Sn<sub>3</sub>As<sub>3</sub>P (I2<sub>1</sub>3) was studied in DFT-HSE06, where its volume equals 27.1 Å³ per atom. SbNOF6 (P1) was studied in DFT-HSE06, where its calculated least direct gap equals 5.31 eV. BaGeAs2O6 (R-3) was studied in DFT-HSE06, where its calculated least direct gap equals 4.08 eV and its density equals 5.25 g/cm³. Within DFT-r2SCAN, the (112) dimolybdenum boride surface (Fddd) is found to have a surface energy of 3.26 J/m². Sc<sub>2</sub>Mg<sub>5</sub>N (R-3m) was studied in DFT-r2SCAN, where its density equals 2.30 g/cm³, its energy above competing phases equals 35 meV/atom, its cohesive energy equals 3.20 eV/atom and its states at Fermi level equals 0.63 per eV per atom. LiVRuSi (F-43m) was studied in r2SCAN, Reuss's bound at 300 K, where its Reuss bulk modulus at 300 K by r2SCAN equals 184.0 GPa. Within G0W0 from r2SCAN, BaNb<sub>3</sub>O<sub>6</sub> (P-62m) is found to have a narrowing of the bands at the Fermi level by G0W0 from r2SCAN of -3 %, an occupied bandwidth by G0W0 from r2SCAN of 0.73 eV and a quasiparticle weight Z at the Fermi level by G0W0 from r2SCAN of 0.59. Within Boltzmann equation in PET-MAD, on a structure that the potential relaxed and DFT didn't, Li4Mg3Te3I4 (R3) (temperature: 300) is found to have a share of the lattice thermal conductivity that is tunnelling between modes at 300 K by the Boltzmann equation in a learned potential of 5.88 %, a share of the heat-carrying phonons' scattering that is by four-phonon collisions at 300 K by the Boltzmann equation in a learned potential of 18.1 %, a free path beyond which half of the heat is carried at 300 K by the Boltzmann equation in a learned potential of 50.4 nm, a lattice thermal conductivity along a at 300 K by the Boltzmann equation in a learned potential of 2.06 W/(m K), a lattice thermal conductivity along b at 300 K by the Boltzmann equation in a learned potential of 2.06 W/(m K) and a lattice thermal conductivity along c at 300 K by the Boltzmann equation in a learned potential of 2.17 W/(m K). MgMnNi4Ge2 (Fd-3m) was studied in DFT-r2SCAN, where its density equals 7.80 g/cm³, its energy above competing phases equals 76 meV/atom, its cohesive energy equals 4.17 eV/atom and its states at Fermi level equals 0.49 per eV per atom. Within DFT-r2SCAN, Ti2Ta2O9 (C2/m) is found to have a shear modulus of 41.9 GPa and a Young's modulus of 113 GPa. Within DFT-r2SCAN, the (0001) Hf<sub>2</sub>BTe MAX phase surface is found to have a work function of 4.73 eV. Within AMSET without the carriers' screening of phonons (r2SCAN's bands fitted to HSE06's, with spin-orbit coupling), kesterite Ag<sub>2</sub>ZnSnTe<sub>4</sub> (temperature: 600, bands: hse06, carriers: holes, doping: 19) is found to have a mobility of holes at 600 K by AMSET of 65 cm²/(V s), a mobility of holes at 600 K by AMSET along the second-best axis of 62 cm²/(V s), a share of polar phonons in the pure crystal's scattering of holes at 600 K of 87 %, a rate at which polar phonons scatter holes in the pure crystal at 600 K of 48.4 per ps, a mobility with 10¹⁹ holes per cm³ at 600 K by AMSET of 50 cm²/(V s) and a conductivity with 10¹⁹ holes per cm³ at 600 K by AMSET of 80 S/cm. Rb8OF6 (Fm-3m) was studied in a learned potential, Reuss's bound at 300 K, on a structure that the potential relaxed and DFT didn't, where its Reuss bulk modulus at 300 K by a learned potential equals 21.1 GPa. Within DFT-r2SCAN, InAl3O6 (Pna21) is found to have a shear modulus of 77 GPa and a Young's modulus of 200 GPa. Cr<sub>3</sub>Te<sub>4</sub> (C2/m) was studied in phonons alone in PBEsol, with the spins held in order, at 300 K (remark: relaxed again to a volume 8% smaller than its try's), where its phonon-limited mean free path of electrons at 300 K equals 6.4 nm and its phonon-limited resistivity at 300 K equals 54.81 μΩ cm. Experiment gives it a resistivity of 1000 μΩ cm (300 K). Within DFT-r2SCAN, Lu<sub>2</sub>ScAl<sub>5</sub>O<sub>12</sub> (I4<sub>1</sub>/acd) is found to have a density of 5.80 g/cm³ and a cohesive energy of 6.77 eV/atom. Within Boltzmann equation in PET-MAD, on a structure that the potential relaxed and DFT didn't, MoC (I41md) (temperature: 300) is found to have a mean width of the phonons, as a share of their frequency, at 300 K by the Boltzmann equation in a learned potential of 0.40 %, a share of the lattice thermal conductivity that is tunnelling between modes at 300 K by the Boltzmann equation in a learned potential of 0.00 %, a share of the heat-carrying phonons' scattering that is by four-phonon collisions at 300 K by the Boltzmann equation in a learned potential of 9.0 % and a free path beyond which half of the heat is carried at 300 K by the Boltzmann equation in a learned potential of 132.0 nm. Pa<sub>3</sub>Tc<sub>2</sub>PdSn<sub>3</sub> (P-62m) was studied in DFT-r2SCAN, where its magnetic moment equals 0.00 μB per atom. Within r2SCAN+rVV10, KBa<sub>2</sub>HfTe<sub>5</sub> (Cmcm) is found to have a formation energy of -1.51 eV per atom. Within DFT-r2SCAN, the (001) DyBi<sub>2</sub>O<sub>4</sub>Cl surface (P4/mmm) (remark: 4f levels left out) is found to have an ionization energy of 6.89 eV. DyCo3B2 (P6/mmm) was studied in DFT-r2SCAN, where its bulk modulus equals 214 GPa. Be<sub>3</sub>CoS<sub>4</sub> (I-42m) was studied in DFT-r2SCAN, where its volume equals 15.4 Å³ per atom. Within DFT-r2SCAN, UTaC<sub>2</sub> (R-3m) is found to have a volume of 12.9 Å³ per atom. Within DFT-r2SCAN, TiCo4Be3 (Im-3m) (spin-orbit: if heavy) is found to have a resistivity at 300 K of a square wire 8 nm wide in r2SCAN, with any correction for spin-orbit coupling of 15.4 μΩ cm.